Calculated properties

formula & symmetry & theory & remark & cell volume per atom [Å^3/atom] & experimental value \\
\hline
InGa3Sb4Se4Te8 & Pm & rev-vdW-DF2 & - & 28.8 & - \\
CoCu$_3$Au$_4$In$_4$ & P2/m & r2SCAN & - & 18.9 & - \\
Ba$_2$SrO$_3$ & Immm & SCAN+rVV10 & - & 19.7 & - \\
GaTeSiAs & P3m1 & HSE06+D3 & - & 26.6 & - \\
Cs$_4$IrS$_2$O$_2$ & P-1 & r2SCAN & - & 30.2 & - \\
HfNb$_5$Pd$_4$Al$_6$ & Amm2 & HSE12s & - & 16.9 & - \\
W$_6$PtAl & Pm-3 & PBEsol & - & 15.4 & - \\
Hf$_3$Cd$_2$HgGa$_6$ & C2/m & r2SCAN & - & 18.0 & - \\
GaAl3N2P2 & Cm & r2SCAN & - & 15.0 & - \\
Mg6Pd8SbAs & P2/m & r2SCAN & - & 16.0 & - \\
Pd$_7$Ni$_5$ & C2/m & r2SCAN & - & 13.4 & - \\
AgInSe2 & Pna21 & HSE06 & - & 28.3 & AgInSe2 (I-42d): volume = 27.27 Å³/atom (diffraction) \\
In$_2$SeS & Pmn2$_1$ & PBEsol & doubtful: it relaxed to a cell whose proportions differ from the given one's by over 8% & 24.4 & - \\
PdPt7Zn3 & Cm & PBEsol & - & 14.6 & - \\
SrPb$_3$TiVO$_8$ & Amm2 & PBEsol & - & 13.5 & - \\
SrTe & P6$_3$/mmc & PBEsol+D3(BJ) & - & 35.2 & - \\